TiRu3Al2, slab cut parallel to the (010) plane, roughly 13 Å in thickness, corresponding to a {110} face of the cubic parent; HSE; theoretical E_gap 0.00 eV
(0 1 0)-oriented BaMo2F8 surface (Immm, #71), 12.5-Å-thick slab; BEEF-vdW (remark: not the ground state); CBM depth below vacuum 4.07 eV
VFeIrPt (Pmmm, #47), Co_Fe, 1 in every 8 substituted; MACE-MPA-0 (machine-learned potential); substitutional energy 0.11 eV
(0 1 0)-oriented SrLaGa2 surface (P21/m, #11), 6.5-Å-thick slab; HSE; electronic DOS in a window of about ±0.2 eV centered on the Fermi energy 0.649 states/eV per atom
BiSb3Te6 (P21/m); GGA-PBEsol; bulk modulus B 27 GPa [experiment: BiSb3Te6 (alloy, R-3m): bulk modulus = 39 GPa (ultrasonic pulse-echo)]
Rb2AuCl (R-3m, #166), S_Cl, 1 in every 7 substituted; PET-OMat-S (machine-learned potential); substitutional energy 2.59 eV
(0 0 1)-oriented Hf2Ni3Cu4 surface (C2/m, #12), 18.1-Å-thick slab; SG4; electronic DOS in a window of about ±0.2 eV centered on the Fermi energy 0.520 states/eV per atom
Ga3AlPAs3 (Pmm2, #25), neutral P_Al, 32-atom host supercell, chemical potentials taken from the elemental phases; WC; E_form 2.75 eV
Zr2MoN3 (C2/m, #12), neutral V_Mo, periodic cell with 36 atoms; HSE; electronic DOS in a window of about ±0.4 eV centered on the Fermi energy 0.239 states/eV per atom
Y12Ni6Sn (Im-3, #204), Ag_Ni, 1 in every 12 substituted; r2SCAN+rVV10; substitutional energy 0.50 eV
NbW6Mo (P4/mmm, #123), neutral V_Mo, periodic cell with 32 atoms; r²SCAN; electronic DOS in a window of about ±0.4 eV centered on the Fermi energy 0.483 states/eV per atom
Ga3Al2P2As3 (Cm); r²SCAN; theoretical largest gap near EF 1.778 eV; theoretical E_LUMO − E_HOMO 1.778 eV
Mg2GeO4 (magnesium orthogermanate) (Fddd, #70), neutral V_O, periodic cell with 28 atoms; HSE; theoretical largest gap near EF 4.054 eV; theoretical E_LUMO − E_HOMO 4.054 eV [experiment: Mg2GeO4 (spinel, Fd-3m): optical gap = 5.1 eV (film, spectroscopic ellipsometry)]
HfAl2Ga (F222, #22); HSEsol; theoretical E_gap 0.00 eV
Pt3TeS2Se3 (Cm), sheet, 1 layer; r2SCAN+D3(BJ) (remark: doubtful); CBM depth below vacuum 4.19 eV
Ca4RuO6 (R-3c); SevenNet-l3i5 (machine-learned potential); formation energy -2.41 eV per atom